Calculated properties

KBiO2 (R-3m) | WC | average volume per atom: 17.4 Å^3/atom; vs experiment: KBiO2 (C2/c): volume = 18.92 Å³/atom (diffraction)
ordered HgCl0.5I0.5 (I4mm) | r2SCAN | average volume per atom: 33.4 Å^3/atom
Ti2CoNi3Si6 (Amm2) | PBE | average volume per atom: 14.0 Å^3/atom
cubic PdSe2 | rVV10 | average volume per atom: 21.3 Å^3/atom; vs experiment: PdSe2 (Pbca): volume = 21.20 Å³/atom (diffraction)
Ga2AlP2As (P3m1) | PBE | average volume per atom: 21.8 Å^3/atom
BaBiO3 (Pm-3m), starting from the Pm-3m structure | PBEsol | average volume per atom: 16.6 Å^3/atom; vs experiment: BaBiO3 (C2/m): volume = 16.42 Å³/atom (diffraction)
alpha-AuO2F6, external pressure of 1.5 GPa | r²SCAN+D3(BJ) | average volume per atom: 11.9 Å^3/atom; vs experiment: AuO2F6 (P-1) at ambient pressure: volume = 13.27 Å³/atom (diffraction)
MnFeAl2Sn2 (P-4m2) | PBEsol | average volume per atom: 16.6 Å^3/atom
FeCo3 (Pmmm) | WC | average volume per atom: 10.7 Å^3/atom
anatase-type ZrO2 | r2SCAN | average volume per atom: 14.4 Å^3/atom; vs experiment: ZrO2 (P21/c): volume = 11.74 Å³/atom (diffraction)
14H-SiC, external pressure of 2.5 GPa | GFN1-xTB (tight binding) | average volume per atom: 11.2 Å^3/atom; vs experiment: SiC (P3m1) at ambient pressure: volume = 10.35 Å³/atom (diffraction)
Li2PdP2O7 (Imma), +1.5% strain applied along the [100] axis | PBE | average volume per atom: 13.1 Å^3/atom; vs experiment: unstrained Li2PdP2O7 (Imma): volume = 11.42 Å³/atom (diffraction)
IrCo2NiSi8 (C2/m) | PBEsol | average volume per atom: 13.2 Å^3/atom
thortveitite-type In2Si2O7 | PBEsol | average volume per atom: 12.1 Å^3/atom; vs experiment: volume = 11.89 Å³/atom (300 K, diffraction)
ThPt3 (Pm-3m) | PBEsol | average volume per atom: 18.3 Å^3/atom
Ba2TiO4 (I4/mmm) | PET-MAD-S 1.6 (machine-learned potential) | average volume per atom: 15.3 Å^3/atom; vs experiment: Ba2TiO4 (P21/c): volume = 17.61 Å³/atom (diffraction)
MnCrTi2O6 (R3) | MACE-MPA-0 (machine-learned potential) | average volume per atom: 11.3 Å^3/atom
ordered Sc0.8In0.2N (R-3m), -1% strain applied along the [11-20] axis | PET-OMAD-S (machine-learned potential) | average volume per atom: 11.4 Å^3/atom
CuPt-ordered In0.5Ga0.5As | SCAN | average volume per atom: 25.5 Å^3/atom
In2NP (P-3m1) | rVV10 | average volume per atom: 17.8 Å^3/atom
AuNiSe2 (Amm2), external pressure of 3 GPa | PBE | average volume per atom: 21.0 Å^3/atom
Li3CuO3 (P42/mnm), (001) in-plane biaxial strain of -1.5% | PBE | average volume per atom: 9.8 Å^3/atom
Hf2P3I3 (Pm) | PBE+D3(BJ) | average volume per atom: 25.0 Å^3/atom
ordered Ga0.5Al0.5BN2 (Imm2) | rev-vdW-DF2 | average volume per atom: 11.7 Å^3/atom